tetragonal Co3Pt2Cu3 (P4mm), -1% (001) biaxial strain by DFT (PBEsol) → cell volume per atom 12.0 A^3/atom
cubic cuprous chloride (CuCl) (F-43m), in the unit cell of CuBr by DFT-LDA → bulk modulus B 34 GPa [experiment: unstrained CuCl (cubic ZnS type, F-43m): bulk modulus = 40 GPa (mean cation polyhedral modulus, equals crystal's by symmetry)]
Ti8CN3 (C222), +3.6% biaxial strain in the (001) plane by DFT (PBE) → calculated band gap Eg 0.00 eV
YSc2AlN4 (I-4m2), +1.5% uniaxial strain along [100] by r2SCAN meta-GGA → calculated band gap Eg 0.84 eV
Ag2CuSn (Fm-3m) by DFT (PBEsol) → D(E) averaged from about 0.2 eV below to about 0.2 eV above EF 0.215 states/eV per atom, average Fermi velocity 11.92 10⁵ m/s
rhombohedral Li16Ta2N8O (R-3), +0.75% (0001) biaxial strain by MACE-MPA-0 (machine-learned potential) → energy relative to the unstrained structure 0.568 meV per atom, mean in-plane stress σ∥ (positive = tensile) 1.194 GPa
orthorhombic silicon diselenide (Ibam), +0.75% (001) biaxial strain by rev-vdW-DF2 → cell volume per atom 28.0 A^3/atom [experiment: unstrained SiSe2 (Ibam): volume = 28.25 Å³/atom (diffraction)]
orthorhombic ordered Hf0.5Ti0.5N (Pmmn), +1.5% (001) biaxial strain by DFT (PBE) → distance from Hf to its farthest first-shell neighbor 2.263 Å, (001) out-of-plane strain -0.913 %
hexagonal FeVN2Cl2 (P-6m2), ε_[1-100] = +1%, uniaxial by rev-vdW-DF2 → total magnetic moment per atom 0.75 μ_B/atom
orthorhombic BaSnHf2O6 (Amm2), ε_[100] = +1%, uniaxial by DFT (PBE) → distance from Ba to its farthest first-shell neighbor 3.082 Å, average transverse strain -0.226 %
monoclinic manganese phosphorus trisulfide (MnPS3) (C2/m), strained +5.4% in shear between [010] and [100] by PBE0 → calculated band gap Eg 3.46 eV [experiment: unstrained MnPS3 (monoclinic, C2/m): band gap = 3.0 eV]
trigonal MgGeNP (P3m1), +2% [11-20] uniaxial strain, lateral dimensions fixed by DFT (PBEsol) → CBM effective mass 0.29 m_0
trigonal GeSiCSn (P3m1), 1 GPa by rev-vdW-DF2 → D(E) averaged from about 0.2 eV below to about 0.2 eV above EF 0.181 states/eV per atom
L12 ScGa3 by DFT (PBE) (remark: doubtful) → average Fermi velocity 6.375 10⁵ m/s
rhombohedral ordered In0.6Al0.4As0.2Sb0.8 (R3m) by PET-MAD-S 1.6 (machine-learned potential) → ΔEf -0.25 eV atom⁻¹
hexagonal ordered Cd0.5Zn0.5S (P-6m2) by HSE06@PBE → calculated Eg (direct) 2.054 eV